Calculated properties

crystal & space group & theory & result & measured \\
\hline
BiF₇Sn & P2₁/c & r²SCAN & d_NN(Sn–F) 1.96 Å; d_NN(Bi–F) 2.23 Å & - \\
Y2RuGa3 & P63/mmc & r²SCAN & occupation n_4p per Ga atom 2.3; barycentre of the filled part of the Ga 4p band referenced to the Fermi energy -3.01 eV & - \\
Ba₂MoO₆Ta & Fm3̄m & r²SCAN+U & dE_g/dP -30.4 meV/GPa; computed hydrostatic deformation potential of the gap (dE_g/dlnV) 5.15 eV; computed direct band gap deformation potential ∂E_g,dir/∂ln V 4.20 eV; d ln μ/d ln V of the magnetic moment μ 0.28; bulk modulus (K) 169 GPa & - \\
Fr₂RbTaTe₄ & I4̄2m & r²SCAN+rVV10 & ab-plane effective electron mass 0.86 m0; electron mass parallel to the c-axis 0.94 m0 & - \\
Ag₂LaO₆Te & P2₁/c & HSE & computed bandgap energy 0.00 eV & - \\
Ag₅Se & Cmmm & r²SCAN & shear modulus G 20.8 GPa; Young's modulus 57.8 GPa; lateral contraction ratio ν 0.39; ρ 9.46 g/cm³; bulk modulus (K) 88.8 GPa; A_U 0.49 & - \\
NaRb₃S₆U₂ & C2/m & r²SCAN+rVV10 & modulus of the U atomic spin moment with SO coupling 1.80 μB; total spin moment (SOC included) 3.76 μB per formula unit & - \\
Ag₅Ba₂LaO₆ & C2/m & r²SCAN & CBM effective mass 0.89 m0 & - \\
KHg2SnBr8 & P-1 & r²SCAN+rVV10 shifted to the HSE06 gap & index of refraction at 589 nm along a principal axis tilted 30° from b 2.04; n (λ = 589 nm, E at 30° to a) 2.18; n at 589 nm along the indicatrix axis 23° from the crystallographic c axis 2.37 & - \\
AuNi₂Sc₈ & C2/m & r²SCAN & cell volume per atom 20.8 Å³ per atom & - \\
C₁₂H₈Br₂S & Pc & r²SCAN+rVV10 & cell volume per atom 12.0 Å³ per atom & volume 12.43 Å³/atom (100 K, diffraction) \\
FeNi₁₂Sn₃ & P4/mmm & r²SCAN & mean Bader charge on iron atoms 0.54 e; mean Bader charge on nickel atoms -0.19 e; mean Bader charge on tin atoms 0.57 e & - \\